DFT results

compound, symmetry, case, functional, remark, calculated E_gap [eV], expt.
ScPbAsI2, P-6m2, -, DFT-HSE06, -, 1.31, -
AlB5Sb6, P-6m2, -, DFT-HSE06, -, 0.00, -
Gd2S3-type Sc2O3, -, -, DFT-PBE, -, 1.98, Sc2O3 (Ia-3): band gap 6.0 eV (approximate)
Al3InN4, Pm-3m, -, AM05, -, 2.12, -
W2MoSi6, C222, ε_biax = +1.2% in the (100) plane, DFT-HSE06, -, 0.33, -
NbAs2, Pa-3, -, DFT-PBE, -, 0.00, "NbAs2 (C2/m): band gap 0 eV (a metal, no gap)"
WTiO4, Cmmm, "+1.5% equibiaxial strain in (001), other strain components zero", revPBE, -, 0.00, -
ordered LiTa0.5Nb0.5O3, Amm2, -, HSE06@PBE, -, 5.40, -
MoFeNi2, Pmmm, ε_biax = +3% in the (001) plane, DFT (LDA), -, 0.00, -
ordered MgZr0.5Ti0.5O3, I4/m, -, DFT-PBE, -, 2.55, -
ordered CuIn0.5Al0.5O2, C2/m, -, DFT-PBEsol, -, 0.91, -
SrYGaO4, I4mm, -, HSE06@PBE, "doubtful: the pseudopotential, basis or grid may have caused an error", 5.43, -
SnSe2, -, "sheet, +3% biaxial strain in its plane", DFT-HSE06, -, 1.58, -
NaTlSb2Se4, C2/m, +2% [001] uniaxial strain, GLLB-SC, -, 0.52, -
CoNiGeSi, Pmc21, -1% [001] uniaxial strain, DFT-PBEsol, -, 0.00, -
PbO, -, free-standing 2D crystal, SCAN, -, 2.83, -